Calculated properties

Task: estimate the DFT-PBEsol result for Zr₂CN (space group R3̄m, no. 166).
Answer: lattice parameter a 3.264 Å, c-axis lattice parameter 16.00 Å, D_calc 7.036 g/cm³, average nearest-neighbor distance 2.305 Å, shortest center-to-vertex distance in the N coordination polyhedron 2.314 Å and distance from nitrogen to the furthest atom in its first coordination sphere 2.314 Å

Task: estimate the DFT-PBE result for Mg10GeBi (space group C2) (+1.6% biaxial strain in the (001) plane).
Answer: lattice parameter a 11.17 Å, b-axis lattice constant 5.576 Å, c-axis lattice parameter 9.475 Å, D_calc 3.124 g/cm³, average nearest-neighbor distance 3.070 Å and shortest center-to-vertex distance in the Bi coordination polyhedron 3.220 Å

Task: estimate the DFT-PBEsol result for In₂Ga₃AlP₆ (space group Cm, no. 8) (-3% uniaxial strain parallel to [010]).
Answer: lattice parameter a 14.75 Å, b-axis lattice constant 3.816 Å, c-axis lattice parameter 9.495 Å, D_calc 4.202 g/cm³, average nearest-neighbor distance 2.376 Å and shortest center-to-vertex distance in the In coordination polyhedron 2.495 Å

Task: estimate the DFT-r2SCAN result for Ta₂Nb₂VMoN₆ (space group P6̄, no. 174).
Answer: lattice parameter a 5.156 Å, c-axis lattice parameter 5.729 Å, D_calc 9.803 g/cm³, average nearest-neighbor distance 2.058 Å, shortest center-to-vertex distance in the Nb coordination polyhedron 2.148 Å and distance from niobium to the furthest atom in its first coordination sphere 2.167 Å

Task: estimate the DFT-PBE result for MoRuN₂ (space group Cmc2₁, no. 36) (+2% (001) biaxial strain).
Answer: lattice parameter a 5.803 Å, b-axis lattice constant 9.950 Å, c-axis lattice parameter 5.679 Å, D_calc 9.117 g/cm³, average nearest-neighbor distance 2.060 Å and shortest center-to-vertex distance in the Mo coordination polyhedron 2.059 Å

Q: What does DFT-PBEsol give for MgLuIn3Tl3 (space group P-4m2)?
A: The lattice parameter a is 4.539 Å, the c-axis lattice parameter is 9.572 Å, the D_calc is 9.741 g/cm³, the average nearest-neighbor distance is 3.210 Å, the shortest center-to-vertex distance in the Tl coordination polyhedron is 3.210 Å and the distance from thallium to the furthest atom in its first coordination sphere is 3.329 Å.

Task: estimate the PBE+U result for Ag₂Cr₃TaO₈ (space group P6₃mc, no. 186).
Answer: lattice parameter a 6.257 Å and c-axis lattice parameter 10.03 Å

Q: What does rev-vdW-DF2 give for Bi₂SbGaTe₆ (space group Cm, no. 8) (+1.5% (100) biaxial strain)?
A: The lattice parameter a is 20.13 Å, the b-axis lattice constant is 4.351 Å, the c-axis lattice parameter is 7.602 Å, the D_calc is 6.936 g/cm³, the average nearest-neighbor distance is 2.975 Å and the shortest center-to-vertex distance in the Sb coordination polyhedron is 2.986 Å.

Q: What does DFT-PBEsol give for ZrTiMoC (space group P-6m2)?
A: The lattice parameter a is 3.044 Å, the c-axis lattice parameter is 14.50 Å, the D_calc is 7.055 g/cm³ and the average nearest-neighbor distance is 2.346 Å.

Q: What does DFT-PBE give for ZrNiSi₂ (space group Pmn2₁, no. 31) (+1.6% (001) biaxial strain)?
A: The lattice parameter a is 3.939 Å, the b-axis lattice constant is 5.807 Å, the c-axis lattice parameter is 5.163 Å, the D_calc is 5.795 g/cm³, the average nearest-neighbor distance is 2.487 Å and the shortest center-to-vertex distance in the Si coordination polyhedron is 2.401 Å.

Task: estimate the DFT-PBEsol result for CrNbN₂ (space group R3̄m, no. 166) (at p = 5 GPa).
Answer: lattice parameter a 3.025 Å, c-axis lattice parameter 14.06 Å, D_calc 7.734 g/cm³, average nearest-neighbor distance 2.074 Å, shortest center-to-vertex distance in the Cr coordination polyhedron 2.043 Å and distance from chromium to the furthest atom in its first coordination sphere 2.043 Å

Q: What does PBE+D3(BJ) give for TaMo3S6Se2 (space group Pm) (+1% biaxial strain in the (001) plane)?
A: The lattice parameter a is 5.630 Å, the b-axis lattice constant is 3.252 Å, the c-axis lattice parameter is 12.16 Å, the D_calc is 6.109 g/cm³, the average nearest-neighbor distance is 2.439 Å and the shortest center-to-vertex distance in the S coordination polyhedron is 2.410 Å.

Task: estimate the DFT-PBEsol result for GaAlNP (space group P3m1, no. 156) (-2% (0001) biaxial strain).
Answer: lattice parameter a 3.388 Å, c-axis lattice parameter 5.864 Å, D_calc 4.036 g/cm³, average nearest-neighbor distance 2.044 Å, shortest center-to-vertex distance in the P coordination polyhedron 2.222 Å and distance from phosphorus to the furthest atom in its first coordination sphere 2.377 Å

Q: What does PBE+D3(BJ) give for HfS₃ (space group P2₁/m, no. 11) (+1.5% (001) biaxial strain)?
A: The lattice parameter a is 5.121 Å, the b-axis lattice constant is 3.626 Å, the c-axis lattice parameter is 8.802 Å, the D_calc is 5.625 g/cm³, the average nearest-neighbor distance is 2.335 Å and the shortest center-to-vertex distance in the S coordination polyhedron is 2.085 Å.
Experimentally, HfS3 (P21/m) has a = 5.092, b = 3.595, c = 8.967 Å (diffraction, on the paper's own axes). Experimentally, unstrained HfS3 (P21/m) has a density of 5.7 g/cm³.

Q: What does DFT-PBE give for Cs2SnI6 (space group Fm-3m)?
A: The lattice parameter a is 12.04 Å, the D_calc is 4.358 g/cm³ and the average nearest-neighbor distance is 3.210 Å.
Experimentally, it has a = 11.653 Å (powder, diffraction).

Q: What does DFT-r2SCAN give for Rb₂CdSeSO₆ (space group R3̄m, no. 166)?
A: The lattice parameter a is 5.673 Å, the c-axis lattice parameter is 39.27 Å, the D_calc is 4.465 g/cm³ and the average nearest-neighbor distance is 1.935 Å.